Simulation summary

Hf$_{2}$NbFe$_{4}$Ge$_{4}$ (hafnium niobium iron germanide) (Immm) by DFT-r2SCAN => net spin moment 0.7 μ_B/atom
FeIr7 (Fm-3m) by DFT-r2SCAN => net spin moment 0.0 μ_B/atom
PuSb (Fm-3m), +2.25% biaxial strain in the (001) plane by DFT-HSE06 => net spin moment 2.5 μ_B/atom; vs experiment: unstrained PuSb (Fm-3m): net moment = 0.335 μB/atom (by magnetisation measurements)
MgFePd6 (P4/mmm), +2% biaxial strain in the (001) plane, other dimensions held by DFT-PBEsol => net spin moment 0.5 μ_B/atom
Fe-Cr compound Fe$_{7}$Cr$_{6}$ (R-3m), +2% biaxial strain parallel to (0001) by DFT-r2SCAN => net spin moment 1.7 μ_B/atom
Hf-Fe-Ni compound HfFeNi$_{6}$ (P4/mmm), +2% axial strain in the [001] direction by LDA (VWN) => net spin moment 0.6 μ_B/atom
CrTe$_{2}$ (chromium telluride) (C2/m), 120° spiral spin structure by WC => net spin moment 0.0 μ_B/atom; vs experiment: CrTe2 (P-3m1): saturation moment per atom = 0.5667 μB
Hf$_{2}$VS$_{6}$ (hafnium vanadium sulfide) (R-3), P = 2 GPa by LDA (VWN) => net spin moment 0.1 μ_B/atom
Rh-Ni-Sn compound RhNi$_{2}$Sn (P4/mmm) by PBEsol+SOC => net spin moment 0.1 μ_B/atom
Co (Im-3m) by DFT-r2SCAN => net spin moment 1.9 μ_B/atom; vs experiment: saturation moment per atom = 1.41 μB (bcc)
Mg6MnAs2 (P-62m), P-62m order with 42% unlike pairs by mBEEF (remark: not the ground state) => net spin moment 0.4 μ_B/atom
PtNiF$_{2}$ (platinum nickel fluoride) (R-3m), (0001) biaxial strain, ε$_{∥}$ = +3.6%, ε$_{⊥}$ = 0 by r²SCAN+rVV10 => net spin moment 0.5 μ_B/atom
Ba2RuFeO6 (Fm-3m), +1.5% uniaxial strain along [111], other dimensions held by DFT-PBEsol => net spin moment 0.7 μ_B/atom
Mn-Fe-Pt compound Mn$_{2}$Fe$_{3}$Pt$_{3}$ (R3m), P = 12 GPa by DFT-r2SCAN => net spin moment 0.0 μ_B/atom
NpPd2Si2 (I4/mmm), +1.2% biaxial strain in the (110) plane by r²SCAN-L (remark: not the ground state) => net spin moment 0.8 μ_B/atom
L12 FePt3 (Pm-3m), -1.6% biaxial strain in the (001) plane by DFT-r2SCAN (remark: not the ground state) => net spin moment 1.2 μ_B/atom; vs experiment: unstrained Fe0.25Pt0.75 (alloy, Fm-3m): saturation moment per atom = 0.94 μB (4.2 K, magnetization)
Co-Cu compound Co$_{4}$Cu (R-3m) by DFT-PBEsol => net spin moment 1.3 μ_B/atom
PbRhF$_{6}$ (lead rhodium fluoride) (R-3m) by TM => net spin moment 0.1 μ_B/atom
Ca$_{3}$NiVO$_{6}$ (calcium nickel vanadium oxide) (R-3c) by DFT-PBEsol (remark: doubtful) => net spin moment 0.1 μ_B/atom
Cr$_{3}$GaTiSe$_{8}$ (chromium gallium titanium selenide) (R3m), 120° spin structure by AM05 => net spin moment 0.0 μ_B/atom
ferrite (Fe) by DFT-PBEsol => net spin moment 2.1 μ_B/atom; vs experiment: saturation moment per atom = 2.2 μB (bcc)
HfTaV$_{2}$O$_{6}$ (hafnium tantalum vanadium oxide) (R3), P = 15 GPa by DFT-PBEsol => net spin moment 0.1 μ_B/atom
Mn-Fe-In compound MnFe$_{2}$In$_{3}$ (Cmmm) by DFT-PBEsol => net spin moment 1.3 μ_B/atom
VZrPt2S8 (P3m1) by DFT (LDA) => net spin moment 0.1 μ_B/atom